Calculated properties

LDA predicts that rhombohedral ordered HgSe0.8Te0.2 in R3m has a volume of 29.3 Å³ per atom.
PBEsol gives cubic Co2 Li1 Sn1 in Fm-3m a volume of 12.5 Å³ per atom.
r²SCAN predicts that orthorhombic Au1 Sb1 in Cmcm has a volume of 24.9 Å³ per atom.
HSE06 gives tetragonal C2 N2 Nb3 Zr1 in P4/mmm a volume of 11.1 Å³ per atom.
In experiments on unstrained Sc2Si2O7 (C2/m), the volume is 11.47 Å³/atom (diffraction). r²SCAN gives thortveitite (scandium disilicate) (+1% uniaxial strain along [001]) a volume of 11.5 Å³ per atom.
Experimentally, CdS (F-43m) has a volume of 24.81 Å³/atom (diffraction). HSEsol gives rock-salt cadmium sulfide in Fm-3m a volume of 19.6 Å³ per atom.
LDA gives La2PtZn in Amm2 a volume of 24.4 Å³ per atom.
r²SCAN+D4 gives hexagonal Ba1 Cd1 O1 Se1 in P63mc (-0.75% biaxial strain in the (0001) plane) a volume of 25.0 Å³ per atom.
PBEsol predicts that cubic rubidium hexafluorotantalate in Fm-3m (+1% uniaxial strain along [111]) has a volume of 26.1 Å³ per atom.
vdW-DF-cx predicts that monoclinic Cu2 S3 Te1 V1 in Cm (+1.5% biaxial strain in the (001) plane) has a volume of 21.9 Å³ per atom.
r²SCANh gives Ga2Al2P3Sb in R3m a volume of 22.3 Å³ per atom.
LDA predicts that hexagonal Cs1 S2 Sc1 in P63/mmc (at 1.5 GPa) has a volume of 23.5 Å³ per atom.
MACE-MPA-0 (machine-learned potential) gives rhombohedral Co1 O6 Sn2 Zn1 in R3 a volume of 11.9 Å³ per atom.
PBEsol predicts that Sc2AgGa3 in P3m1 has a volume of 17.9 Å³ per atom.
BEEF-vdW gives TiTa2Mo in Fm-3m a volume of 17.2 Å³ per atom.
r²SCAN+D3(BJ) predicts that trigonal Al2 B1 P3 in P3m1 has a volume of 17.4 Å³ per atom.